DFT results

Si3BC3S (P-3m1) by r2SCAN+rVV10 => formation energy -0.34 eV/atom
Ca4Cu3TiO9 (Ima2) by r2SCAN+U => formation energy -2.42 eV/atom
NiAs-type IrSb, no spin by r2SCAN+rVV10 => formation energy -0.22 eV/atom
TbCr3Te3 (P-3m1) by DFT (r2SCAN) => formation energy -0.36 eV/atom
BaRh2Ge2As4 (P1) by DFT (r2SCAN) => formation energy -0.54 eV/atom
MnFeAl2 (I-4m2) by DFT (r2SCAN) => formation energy -0.26 eV/atom
Cr2GeC (P63/mmc) by DFT (r2SCAN) => formation energy -0.03 eV/atom
TiTa2Fe4IrSn3 (I-4m2) by DFT-PBEsol => formation energy -0.23 eV/atom
PdSb2 (Pnnm) by r2SCAN+rVV10 => formation energy -0.35 eV/atom
ZrMoN2 (Pnma) by DFT (r2SCAN) => formation energy -1.28 eV/atom
Sr3Sm4O9 (R3) by r2SCANh => formation energy -3.39 eV/atom
Al2AsSe5 (P21/c), no spin by r2SCAN+rVV10 => formation energy -0.54 eV/atom
MoO (P-1) by DFT (r2SCAN) => formation energy -1.51 eV/atom
BaGe2Te3 (R-3c) by r2SCAN+rVV10 => formation energy -0.62 eV/atom
TiVO4(NO3) (Pmmn) by r2SCAN+rVV10 => formation energy -1.97 eV/atom
ZrTiO2 (P-6) by DFT (r2SCAN) => formation energy -2.81 eV/atom
La2MnGa10 (I4/mmm) by DFT-PBEsol => formation energy -0.41 eV/atom
AuGaSiF6 (P3) by DFT (r2SCAN) => formation energy -2.69 eV/atom
FeMoO4 (P-421m) by r2SCAN+U => formation energy -1.85 eV/atom [experiment: FeMoO4 (C2/m): formation enthalpy = -1060 kJ/mol (298 K, Kubaschewski's thermochemical tables)]
FeAs2O4 (P42/mbc) by r2SCAN+U+rVV10 => formation energy -1.41 eV/atom
LuFe2CrO6 (P1) by r2SCAN+U => formation energy -2.41 eV/atom
MnCo2Ga4 (P4/mmm) by DFT (r2SCAN) => formation energy -0.16 eV/atom
Ga2Ge3N4 (P1) by DFT (r2SCAN) => formation energy -0.18 eV/atom
HfRu2Se6 (C2/m) by r2SCAN+rVV10 => formation energy -0.71 eV/atom